Calculated properties

Task: estimate the DD-r2SCANH with spin-orbit coupling result for orthorhombic InVO$_{4}$ (with r2SCAN cell and atomic positions).
Answer: calculated lowest direct bandgap 5.88 eV

Task: estimate the HISS result for wurtzite ZnS (P6$_{3}$mc) (with r2SCAN cell and atomic positions).
Answer: calculated lowest direct bandgap 3.99 eV
Experiment gives ZnS (P63mc) a band gap of 3.91 eV (2H, 2 K, gap at Gamma).

Task: estimate the HSE06+D3 result for scheelite CaWO$_{4}$.
Answer: calculated lowest direct bandgap 5.80 eV

Task: estimate the HSE06+D3 result for 2-MnP$_{4}$.
Answer: calculated lowest direct bandgap 1.78 eV
Measurements on MnP4 (monoclinic 8-layer (8L), C2/c) find a band gap of 0.28 eV (single crystal, thermal gap, twice the resistivity activation energy, resistivity vs temperature).

Task: estimate the LAK result for monoclinic Ba$_{6}$BiB$_{3}$S$_{12}$ (P2$_{1}$/c).
Answer: calculated lowest direct bandgap 3.11 eV

Task: estimate the r2SCANh result for monoclinic Ag$_{2}$In$_{2}$GeSe$_{6}$ (Cc).
Answer: calculated lowest direct bandgap 1.47 eV
As measured, it has an optical gap of 1.55 eV (single crystal, 300 K, at fixed absorption level 300 cm-1, optical transmission).

Task: estimate the G₀W₀@r2SCAN, plus r2SCAN's shift by spin-orbit coupling result for rhombohedral AgBiP$_{2}$Se$_{6}$ (R$\bar{3}$) (lattice parameters and atomic positions from r2SCAN+rVV10).
Answer: calculated lowest direct bandgap 1.86 eV
In the lab, it shows a smallest direct gap of 1.67 eV (20 K, micro-thermoreflectance).

Task: estimate the vdW-DF-cx result for demicheleite-(I) (BiSI) (Pnma).
Answer: calculated lowest direct bandgap 1.66 eV
Experiment gives BiSI (Pnma) a smallest direct gap of 1.63 eV (room-temperature photoluminescence peak).

Task: estimate the HISS result for chalcopyrite AgAlSe2 (I-42d) (on the r2SCAN structure).
Answer: calculated lowest direct bandgap 2.79 eV
Experimentally, AgAlSe2 (I-42d) has a band gap of 2.55 eV.

Q: What does HISS give for orthorhombic europium gallium selenide EuGa$_{2}$Se$_{4}$ (Fddd) (lattice parameters and atomic positions from r2SCAN+rVV10)?
A: The calculated lowest direct bandgap is 2.70 eV.

Q: What does LC-ωPBE give for chalcopyrite AgInTe$_{2}$ (lattice parameters and atomic positions from r2SCAN+rVV10)?
A: The calculated lowest direct bandgap is 5.25 eV.
In experiments on AgInTe2 (I-42d), the smallest direct gap is 1.12 eV (300 K, absorption).

Task: estimate the optB88-vdW result for spinel CdCr2S4 (Fd-3m).
Answer: calculated lowest direct bandgap 0.82 eV

Task: estimate the r2SCANh result for pyrite-type PtAs$_{2}$.
Answer: calculated lowest direct bandgap 1.55 eV

Task: estimate the HSE06 result for hexagonal CaZnOS (P6$_{3}$mc).
Answer: calculated lowest direct bandgap 3.97 eV
Measurements on CaZnOS (P63mc) find a band gap of 3.7 eV (hexagonal).

Task: estimate the HSE06 with spin-orbit coupling result for livingstonite HgSb$_{4}$S$_{8}$ (lattice parameters and atomic positions from r2SCAN+rVV10).
Answer: calculated lowest direct bandgap 1.81 eV

Q: What does B3LYP give for monoclinic Li$_{2}$MoO$_{3}$(TeO$_{3}$) (P2$_{1}$/c)?
A: The calculated lowest direct bandgap is 4.74 eV.